Compound & Symmetry & Case & Functional & Remark & Result & measured \\
\hline
Cd3HgZn2Te6 & Cm & +1% biaxial strain in the (100) plane & DFT-HSE06 & - & calculated smallest direct gap 1.284 eV; energy relative to the unstrained cell 0.986 meV/atom; mean in-plane stress, positive in tension 0.474 GPa & - \\
Ru$_{3}$Ir & #25 & - & DFT-PBEsol & - & formation energy -0.05 eV per atom & - \\
TlPbGaH6 & P3m1 & - & r2SCANh & - & calculated smallest direct gap 2.832 eV & - \\
LaNi2P2 & I4/mmm & - & DFT-PBEsol & - & resistivity at 300 K 23.2 μΩ cm & resistivity 152 μΩ cm (polycrystal, 300 K, four-probe ac) \\
ScNi2P2 & I4/mmm & - & PET-OMat-S (machine-learned potential) & - & lowest optical phonon at the zone centre (negative if imaginary) 130.0 cm⁻¹ & - \\
MgMn$_{6}$Se$_{5}$Te$_{2}$ & #160 & with the lattice vectors of MgZn$_{6}$Se$_{5}$Te$_{2}$ & DFT-r2SCAN & - & mean distance to the nearest neighbour 2.515 Å; mean distance from the Mn site to its 4 nearest neighbours 2.522 Å & - \\
MgV$_{4}$GaC$_{2}$ & #187 & - & DFT-PBEsol & - & lowest optical phonon at the zone centre (negative if imaginary) 91.35 cm⁻¹; resistivity from phonons at 300 K (in the basal plane) 25.29 μΩ cm; resistivity from phonons at 300 K (along c) 134.1 μΩ cm; electron-phonon coupling constant λ 0.269; electrons' mean free path at 300 K 6.260 nm & - \\
Al$_{3}$PAsSb & #8 & - & DFT-HSE06 & doubtful & mean electron effective mass 0.33 electron masses & - \\
CaGe & Cmcm & +3% biaxial strain in the (001) plane & DFT-PBEsol & - & volume 25.1 Å³ per atom & - \\
Sn$_{6}$SiO$_{8}$ & #216 & [110], [001] shear strain component = +3.38% & DFT-PBEsol & - & lowest optical phonon at the zone centre (negative if imaginary) -64.28 cm⁻¹; mean electronic relative permittivity 5.724 & - \\
Cs2KCuF6 & Fm-3m & -2.4% biaxial strain in the (111) plane, other dimensions held & PBEsol+D3(BJ) & - & net magnetic moment 0.20 μB per atom & - \\
AuInSb & P4/nmm & - & DFT-r2SCAN & doubtful & Drude plasma energy (in the basal plane) 6.517 eV & - \\
LaZr3 & Pmm2 & - & DFT-HSE06 & doubtful: it includes the strain energy of another functional's geometry & formation energy 0.20 eV per atom & - \\
CdMnP & P4/nmm & - & DFT (LDA) & doubtful & volume 14.4 Å³ per atom & - \\
Pd7Zn & I4/mmm & - & r2SCAN+SOC & - & calculated band gap 0.00 eV & - \\
carbon diselenide (CSe$_{2}$) & #205 & - & r2SCAN+D3(BJ) & - & formation energy 0.66 eV per atom & - \\
Na6Al2AsP3 & Cm & - & HSEsol & - & calculated band gap 1.99 eV & - \\
V$_{2}$MoCo$_{9}$ & #164 & - & r2SCAN+rVV10 & - & formation energy 0.05 eV per atom & - \\
D03 Fe3Ga & Fm-3m & - & DFT-PBEsol & - & density of states within about 0.2 eV of the Fermi level 0.821 states/eV per atom; mean Fermi velocity 2.558 10⁵ m/s; spin polarisation near the Fermi level -41.09 %; largest spin moment on one atom 2.362 μB & ordered moment 1.7 μB (for Fe) \\
HfTiMoAg & P4mm & - & DFT-PBEsol & - & volume 17.3 Å³ per atom & - \\
SrAg$_{2}$Al$_{3}$ & #191 & - & DFT-PBEsol & - & bulk modulus 77 GPa & - \\
BaTeSeS & #25 & - & HSE12s & - & volume 30.0 Å³ per atom & - \\
Al$_{2}$PAs & #115 & under biaxial strain of -2% in the (110) plane & PBEsol+D3 & - & energy relative to the unstrained cell 6.476 meV/atom; mean in-plane stress, positive in tension -2.457 GPa & - \\
Zr$_{3}$SeS$_{5}$ & #146 & under biaxial strain of +1% in the (0001) plane & GLLB-SC & - & calculated smallest direct gap 2.429 eV & - \\
ScIn & #123 & - & DFT-HSE06 & - & calculated band gap 0.00 eV & - \\
AgGaGeSe$_{4}$ & #82 & - & DFT-PBEsol & doubtful & static dielectric constant 12.4 & - \\
CaF2-type PtGa$_{2}$ & - & ε_[001] = -1%, uniaxial & DFT-r2SCAN & - & resistivity times mean free path, ρλ (in the basal plane) 8.000 10⁻¹⁶ Ω m²; resistivity times mean free path, ρλ (along c) 8.409 10⁻¹⁶ Ω m²; energy relative to the unstrained cell 0.229 meV/atom; uniaxial stress, positive in tension -0.478 GPa & - \\
TiRh$_{5}$ & #65 & - & DFT-r2SCAN & - & volume 13.9 Å³ per atom & - \\
FrK$_{4}$Br$_{5}$ & #71 & ε_[010] = +3.6%, uniaxial & DFT-r2SCAN & - & lowest optical phonon at the zone centre (negative if imaginary) 23.78 cm⁻¹; mean electronic relative permittivity 2.432; long-wavelength refractive index (mean over directions) 1.559 & - \\
Mn$_{3}$Pt & #99 & - & MACE-MPA-0 (machine-learned potential) & not the ground state; doubtful & highest zone-centre vibration of the computed cell 207.4 cm⁻¹ & - \\
SrYInSnO6 & R3 & - & DFT-PBEsol & doubtful & hole mass (harmonic mean over directions) 2.465 m_e & - \\
RbCsAu$_{4}$P$_{2}$ & #119 & - & DFT-PBEsol & doubtful & static dielectric constant 16.5 & - \\